We ran BEEF-vdW on FeB-type HfB and found that its V/N is 13.0 Å³/atom. We ran r²SCAN on YScInN₃ (P3m1) (biaxial ε_∥ = -1.5%, (10-10) plane) and found that its V/N is 12.6 Å³/atom. When Al5P4Sb (R3m) is calculated with HISS, the V/N is 21.9 Å³/atom. When Pb₃S₂Se (Cmcm) is calculated with r²SCAN, the V/N is 27.7 Å³/atom. When Zr₃Sc₃Ru₂Pd₄ (I4/mmm) is calculated with HISS, the V/N is 17.8 Å³/atom. We ran HSE06 on Ba₂Ag₂Se₃ (C2/m) and found that its V/N is 28.7 Å³/atom. We ran WC on Ni₂Ge (P6₃/mmc) and found that its V/N is 11.5 Å³/atom. When SnS (P3m1) (biaxial ε_∥ = -0.75%, (0001) plane) is calculated with LDA (remark: doubtful: it relaxed to a cell whose proportions differ from the given one's by over 8%), the V/N is 24.0 Å³/atom. As measured, unstrained SnS (Pnma) has a volume of 24.54 Å³/atom (diffraction). When LaCu₂Ga₃ (P6/mmm) is calculated with HSE06, the V/N is 17.6 Å³/atom. When InSe (Pnnm) is calculated with r²SCAN, the V/N is 27.7 Å³/atom. We ran r²SCAN on NbV₃Pd₈ (C2/m) and found that its V/N is 14.5 Å³/atom. We ran WC on GaNbO₄ (I-4) (under uniaxial strain of +2% in the [110] direction) and found that its V/N is 24.5 Å³/atom. Experiment gives unstrained GaNbO4 (C2) a volume of 12.59 Å³/atom (diffraction).